Calculated properties

Compound	Symmetry	Functional	Remark	Result	experiment
orthorhombic LiSiBO<sub>4</sub>	C222<sub>1</sub>, No. 20	r2SCAN	-	calculated minimum vertical gap between the valence and conduction bands 7.18 eV	-
double perovskite barium nickel tungstate	-	r²SCAN+rVV10	-	calculated minimum vertical gap between the valence and conduction bands 3.04 eV	band gap = 3.2 eV (powder, UV-visible diffuse reflectance)
CsLiMoO4	Cc	r²SCANh	-	calculated minimum vertical gap between the valence and conduction bands 5.97 eV; crystal density 3.51 g cm⁻³; decomposition energy (negative if stable) -24 meV/atom	CsLiMoO4 (F-43m): optical gap = 4.2 eV (single crystal, optical absorption edge)
monoclinic Y<sub>3</sub>RuI<sub>3</sub>	P2<sub>1</sub>/m, No. 11	HSE06	-	calculated minimum vertical gap between the valence and conduction bands 0.19 eV	-
trigonal SbAsTe<sub>3</sub>	P3<sub>1</sub>, No. 144	HSE06	-	calculated minimum vertical gap between the valence and conduction bands 0.80 eV	-
tetragonal CsCuHgS<sub>2</sub>	I-4m2, No. 119	HSE06	-	calculated minimum vertical gap between the valence and conduction bands 1.64 eV	-
PbTeBr6	R-3	HSE06	-	calculated minimum vertical gap between the valence and conduction bands 2.03 eV	-
rhombohedral Ag<sub>2</sub>PdBr<sub>6</sub>	R-3, No. 148	HSE06	-	calculated minimum vertical gap between the valence and conduction bands 1.41 eV	-
Sr3VHO4	Pmmm	r2SCAN	-	calculated minimum vertical gap between the valence and conduction bands 1.15 eV	-
cubic Cs<sub>2</sub>BiTaO<sub>6</sub>	Fm-3m, No. 225	HSE06	-	calculated minimum vertical gap between the valence and conduction bands 1.17 eV	-
La2ScAlO6	R-3	HSE06	-	calculated minimum vertical gap between the valence and conduction bands 6.14 eV; crystal density 6.17 g cm⁻³; decomposition energy (negative if stable) 23 meV/atom	-
triclinic CuAs<sub>4</sub>Br	P-1, No. 2	HSE06	-	calculated minimum vertical gap between the valence and conduction bands 1.21 eV	-
RaSiN2	Cmce	HSE06	-	calculated minimum vertical gap between the valence and conduction bands 3.91 eV	-
orthorhombic Li<sub>3</sub>Mg<sub>2</sub>ZnN<sub>3</sub>	Imm2, No. 44	HSE06	-	calculated minimum vertical gap between the valence and conduction bands 3.01 eV	-
triclinic K<sub>10</sub>Pd<sub>2</sub>S<sub>7</sub>	P-1, No. 2	r²SCAN+rVV10	-	calculated minimum vertical gap between the valence and conduction bands 1.38 eV	-
Ca3C3Cl2	C2/m	HSE06	-	calculated minimum vertical gap between the valence and conduction bands 2.35 eV	-
rhombohedral Sr<sub>2</sub>Cd<sub>2</sub>P<sub>2</sub>Te	R-3m, No. 166	HSE06	-	calculated minimum vertical gap between the valence and conduction bands 1.56 eV	-
orthorhombic IrSbP	P2<sub>1</sub>2<sub>1</sub>2, No. 18	HSE06	-	calculated minimum vertical gap between the valence and conduction bands 1.27 eV	-
(Se5S3)(Br2)2	Cm	HSE06	-	calculated minimum vertical gap between the valence and conduction bands 2.12 eV	-
cubic cobalt(II) oxide	Fm-3m, No. 225	r²SCANh	-	calculated minimum vertical gap between the valence and conduction bands 3.22 eV; crystal density 6.56 g cm⁻³	density = 6.438 g/cm³ (298 K)
tetragonal LiAl<sub>3</sub>Sb<sub>2</sub>Te<sub>2</sub>	P-4m2, No. 115	HSE06	-	calculated minimum vertical gap between the valence and conduction bands 2.04 eV	-
orthorhombic Fr<sub>4</sub>TlIBr<sub>4</sub>	Cmcm, No. 63	HSE06	-	calculated minimum vertical gap between the valence and conduction bands 3.78 eV	-
spinel Dy<sub>2</sub>CdS<sub>4</sub>	-	HSE06	4f levels left out	calculated minimum vertical gap between the valence and conduction bands 1.94 eV	band gap = 2.5 eV (spinel)
monoclinic SiP (silicon phosphide)	C2/m, No. 12	HSE06	-	calculated minimum vertical gap between the valence and conduction bands 1.69 eV	SiP (Cmc21): band gap = 1.71 eV